Simulation summary

| formula | symmetry | functional | remark | result | expt. |
|---|---|---|---|---|---|
| rhombohedral InGaNAs | R3m | GGA-PBE | - | cell parameter a 3.716 Å; c-axis length 19.85 Å; density ρ 5.738 g/cc; mean nearest-neighbour (NN) spacing 2.276 Å | - |
| cuprite-type silver oxide | - | GGA-PBE | without LO-TO splitting | maximum zone-center phonon frequency (no LO-TO splitting) 515 1/cm | highest zone-centre phonon 540 cm⁻¹ (powder, 300 K, far-infrared absorption) |
| rock salt silicon carbide | - | PET-OMat-S (machine-learned potential) | - | energy relative to the P3m1 phase 754.6 meV atom⁻¹ | - |
| Nb5C2N3 | R-3m | MACE-MPA-0 (machine-learned potential) | - | formation energy from the elements -0.80 eV/atom | - |